Computed values

Task: estimate the GGA-PBEsol result for CsKCa2Sb2 [Pmmm].
Answer: mean atomic volume 44.2 Å³/atom

Measurements on unstrained WO3 (P21/c) find a volume of 13.24 Å³/atom (diffraction).
Q: What does PET-OMAD-S (machine-learned potential) give for gamma-tungstia (+1% [100] uniaxial strain)?
A: The mean atomic volume is 14.0 Å³/atom.

Experimentally, SnO2 (P42/mnm) at ambient pressure has a volume of 11.92 Å³/atom (diffraction).
Task: estimate the GGA-PBE result for tetragonal rutile tin(IV) oxide (P = 12 GPa).
Answer: mean atomic volume 12.2 Å³/atom

Task: estimate the LDA result for NiAl$_{2}$ [P-3m1].
Answer: mean atomic volume 13.2 Å³/atom

Task: estimate the GGA-PBE result for CrVO3 [R32] (-1% biaxial strain in the (0001) plane).
Answer: mean atomic volume 9.8 Å³/atom

Task: estimate the GGA-PBE result for NiPdSi [P-62m].
Answer: mean atomic volume 12.8 Å³/atom

Task: estimate the PET-OMat-S (machine-learned potential) result for ScZr$_{3}$N [Cmcm].
Answer: mean atomic volume 19.3 Å³/atom

Task: estimate the r2SCAN+rVV10 result for Ga$_{2}$B$_{2}$N$_{3}$As [Pmm2] (P = 1 GPa).
Answer: mean atomic volume 13.7 Å³/atom

Q: What does PET-OMat-S (machine-learned potential) give for Gd2Mo2O7 [Fd-3m]?
A: The mean atomic volume is 13.1 Å³/atom.

Q: What does Stillinger-Weber (force field) give for ordered Hg$_{0.5}$Zn$_{0.5}$Te [R3m] (+1% (11-20) biaxial strain)?
A: The mean atomic volume is 31.2 Å³/atom.

Task: estimate the Stillinger-Weber (force field) result for ordered ZnS$_{0.5}$Te$_{0.5}$ [P-4m2] (-2.25% (110) biaxial strain).
Answer: mean atomic volume 23.7 Å³/atom

Q: What does GGA-PBE give for AlB$_{3}$N$_{4}$ [P3m1] (-2% (11-20) biaxial strain)?
A: The mean atomic volume is 6.9 Å³/atom.

Q: What does PET-MAD-S 1.6 (machine-learned potential) give for ScInGaN3 [P3m1] (+1.5% uniaxial strain along [1-100])?
A: The mean atomic volume is 13.9 Å³/atom.

Task: estimate the WC result for In$_{3}$Ag$_{5}$Cu$_{2}$ [Pm].
Answer: mean atomic volume 18.2 Å³/atom

As measured, unstrained ScAlO3 (Pnma) has a volume of 9.30 Å³/atom (diffraction).
Task: estimate the rigid-ion Morse (force field) result for ScAlO3 perovskite [Pnma] (-3% uniaxial strain along [001]).
Answer: mean atomic volume 9.4 Å³/atom

Experiment gives Sb2Se3 (Pnma) a volume of 27.09 Å³/atom (diffraction).
Task: estimate the PET-OMAD-S+D3(BJ) (machine-learned potential) result for diantimony triselenide (Sb$_{2}$Se$_{3}$) [Pnma].
Answer: mean atomic volume 24.6 Å³/atom